We ran HSE06+D3 on the potassium bismuth technetium oxide KBiTc2O6 [R3] and found that its calculated band gap is 2.21 eV.
We ran DD-RSH-CAM with spin-orbit coupling on the magnesium indium sulfide MgIn2S4 [I-4] and found that its calculated band gap is 3.69 eV.
When Li3PS4 [I-42m] is calculated with r²SCANh, the calculated band gap is 3.98 eV.
When Cu2AlTe2I [I-4m2] is calculated with r²SCANh, the calculated band gap is 1.78 eV.
We ran r²SCAN on LiMgH4 [P4/mmm] and found that its calculated band gap is 0.00 eV.
When the potassium lanthanum niobium oxide KLa2NbO6 [P-31m] (spin polarization neglected) is calculated with r²SCAN, the calculated band gap is 3.62 eV.
When Cu(IO3)3 [R-3] is calculated with r²SCAN+rVV10, the calculated band gap is 0.98 eV.
We ran GGA-PBE on the ytterbium nickel silicide Yb2NiSi [Amm2] and found that its calculated band gap is 0.00 eV.
We ran HSE on CaAlBO4 [I-4] and found that its calculated band gap is 7.25 eV.
We ran HSE on the cesium potassium gold fluoride Cs2KAuF6 [P4/mmm] and found that its calculated band gap is 2.30 eV.
We ran HSE on the thallium indium thorium fluoride TlInThF6 [Pm] and found that its calculated band gap is 3.44 eV.
We ran r²SCAN on LiEuCl3 [Pnma] and found that its calculated band gap is 2.18 eV.
Experimentally, NaSbS2 (monoclinic, C2/c) has a band gap of 1.73 eV (powder, 300 K, UV-Vis diffuse reflectance). When NaSbS2 [Cc] is calculated with HSE, the calculated band gap is 1.44 eV.
We ran DD-r²SCANH with spin-orbit coupling on the barium magnesium chloride Ba2MgCl6 [P21/c] and found that its calculated band gap is 8.76 eV.
We ran GGA-PBE on KSnF5 [C2221] and found that its calculated band gap is 4.48 eV.
We ran HSE on Na6BiH2Br [P63/mmc] and found that its calculated band gap is 2.20 eV.
When LiFeF4 [Cmmm] is calculated with HSE, the calculated band gap is 4.80 eV.
We ran r²SCAN+U on the potassium vanadium oxide KV2O3 [Cm] and found that its calculated band gap is 0.53 eV.
We ran GGA-PBE on the manganese iron cobalt phosphide MnFeCo2P2 [Pmn21] and found that its calculated band gap is 0.00 eV.
We ran an optimally tuned hybrid on LiBeBO3 [Cc] and found that its calculated band gap is 10.51 eV.
We ran r²SCAN on intermetallic Nb2CuGa3 [Cmcm] and found that its calculated band gap is 0.00 eV.
We ran r²SCAN on the platinum tin bismuth antimonide Pt4Sn6Bi3Sb3 [R3] and found that its calculated band gap is 0.00 eV.
We ran r²SCAN+U on the manganese palladium fluoride Mn2PdF6 [P-31m] and found that its calculated band gap is 1.46 eV.
We ran HSE on RhO(OH) [Pmn21] and found that its calculated band gap is 2.78 eV.
In experiments on MgSiN2 (Pna21), the band gap is 5.6 eV (X-ray emission and absorption). We ran HSE on MgSiN2 [P41212] and found that its calculated band gap is 4.94 eV.
We ran HSE on PtAuSe3 [P2/m] and found that its calculated band gap is 0.89 eV.
We ran GGA-PBE on Lu7Ni3 [P63mc] and found that its calculated band gap is 0.00 eV.
We ran HSE on the thallium nickel chloride TlNiCl3 [Pm-3m] and found that its calculated band gap is 3.08 eV.
When the lutetium osmium beryllium silicide LuOsBeSi2 [I-4m2] is calculated with GGA-PBE, the calculated band gap is 0.00 eV.
When KV2HO2 [P-3m1] is calculated with r²SCAN, the calculated band gap is 0.00 eV.
We ran HSE on NaCaP [Pnma] and found that its calculated band gap is 2.34 eV.
When the iron cobalt phosphide Fe2CoP [I-4] is calculated with r²SCAN, the calculated band gap is 0.00 eV.